DFT results

[DFT (PBEsol)] Cd3ZnS4 (P-43m): bulk modulus = 66 GPa
[DFT (PBEsol)] lithium manganese silicate (Fmm2) (remark: doubtful): hole mass (harmonic mean over directions) = 2.914 m_e
[rSCAN] AlScLa2O6 (I4/m), +1% (001) biaxial strain: computed smallest direct gap = 4.023 eV
[PBE+U] CrY3O6 (Cmc21): energy of formation = -3.52 eV/atom
[DFT-LDA] α-titanium nitride bromide, -0.75% (001) biaxial strain: volume = 16.8 Å³/atom; vs measured: unstrained TiNBr (Pmmn): volume = 18.26 Å³/atom (diffraction)
[DFT (PBEsol)] HfSnO4 (Cmmm), +2.4% uniaxial strain along [100]: mean transverse strain = -0.335 %
[SevenNet-l3i5 (machine-learned potential)] Zr2PbSrO6 (Pmm2): bulk modulus = 118 GPa
[DFT (PBEsol)] VMnFe4 (P63mc) (remark: doubtful): volume = 11.2 Å³/atom
[GFN1-xTB (tight binding)] Al4P2AsSb (Cm): bulk modulus = 70 GPa
[DFT (r2SCAN)] TaMo2N3 (P-3m1), +0.75% biaxial strain in the (10-10) plane: computed band gap = 0.00 eV
[HSE06@PBE] Ge4SSe2Te (Pm), +0.5% strain applied along the [010] axis: computed smallest direct gap = 0.883 eV
[PET-MAD-S 1.6 (machine-learned potential)] W2MoTa (Pmmm): volume = 16.3 Å³/atom
[DFT (PBE)] TaZrCSi (R3m), at a pressure of 9 GPa: volume = 14.4 Å³/atom
[mBJ] magnesium chromite (I41/amd), (001) in-plane biaxial strain of +3%, no out-of-plane cell relaxation: mean electron mass = 1.83 m_e
[RPBE] MnFeNi2 (P4/mmm), -2% biaxial strain in the (001) plane: density of states within about 0.4 eV of the Fermi level = 0.958 states/eV per atom, largest spin moment on one atom = 3.103 μB, energy relative to the unstrained cell = 6.539 meV/atom, mean in-plane stress, positive in tension = -4.536 GPa
[GLLB-SC] Ti2HfSiO8 (Pm), +3% uniaxial deformation along [010], cell otherwise fixed: mean electron mass = 1.67 m_e
[DFT (PBE)] Ga2GeSiO7 (Cm) (remark: doubtful: it includes the strain energy of another functional's geometry): energy of formation = -1.96 eV/atom
[DFT-LDA] 4H-germanium: lowest optical phonon at the zone centre (negative if imaginary) = 47.79 cm⁻¹
[rev-vdW-DF2] TiSSe (P3m1): volume = 20.5 Å³/atom
[DFT-LDA] WSeTe, sheet (remark: doubtful): ionization energy = 5.54 eV
[PET-OMat-S (machine-learned potential)] GaLiCs2Cl6 (P4/mmm): bulk modulus = 18 GPa
[DFT-LDA] Ag2SiTeO6 (R3), +2.4% (0001) biaxial strain (remark: doubtful: the gap is so narrow that the bands may be crossed or inverted): computed smallest direct gap = 0.118 eV
[DFT (r2SCAN)] MoTaSe4 (P-6m2): density of states within about 0.2 eV of the Fermi level = 0.411 states/eV per atom
[DFT (PBE)] Ga2Cr3V3 (Pmm2): energy of formation = -0.12 eV/atom